Computed values

crystal; symmetry; case; functional; remark; result; measured
ordered InSe0.5S0.5; P3m1, no. 156; -; PBE+D3(BJ); -; "lattice parameter a 3.956 Å; cell parameter along the c axis 16.28 Å"; -
SnSiC2; R3m; -; DFT (PBEsol); -; "lattice parameter a 3.323 Å; cell parameter along the c axis 16.38 Å; mass per unit volume 5.435 g/cc; average distance from each atom to its closest neighbor 1.951 Å; avg. distance from Sn to its 4 NNs 2.120 Å"; -
gray As; -; -; DFT (PBEsol); -; "lattice parameter a 3.784 Å; cell parameter along the c axis 10.13 Å"; a = 3.76, c = 10.555 Å (powder, 298 K)
NbWS4; P-6m2, no. 187; sulfur-site chlorine (next to 3 W), substituted fraction x = 1/16; PBE+D3(BJ); -; "lattice parameter a 3.221 Å; cell parameter along the c axis 11.88 Å; mean dopant-site bond length (CN = 3) 2.482 Å; lattice volume change on a per-atom basis -1.347 %"; -
ordered Bi2PTe2.5Se0.5; P3m1, no. 156; -; DFT (PBEsol); -; "lattice parameter a 4.185 Å; cell parameter along the c axis 22.91 Å"; -
ordered FeS0.5Se0.5; -; nanosheet; DFT (PBE); doubtful; "lattice parameter a 3.649 Å; average distance from each atom to its closest neighbor 2.207 Å; geometric thickness (center to center of the outermost atoms) 2.604 Å; avg. distance from Se to its 4 NNs 2.317 Å"; -
BeZnO2; I-42d, no. 122; beryllium-site copper, substituted fraction x = 1/8; DFT (PBE); -; "lattice parameter a 4.315 Å; cell parameter along the c axis 8.258 Å; mean dopant-site bond length (CN = 4) 1.956 Å; lattice volume change on a per-atom basis 3.656 %"; -
Ti4Co7Ge6; Im-3m, no. 229; cobalt-site ruthenium (6-fold site), x_Ru = 14.3%; DFT-LDA; -; "lattice parameter a 7.551 Å; mean dopant-site bond length (CN = 6) 2.412 Å; lattice volume change on a per-atom basis 2.587 %"; -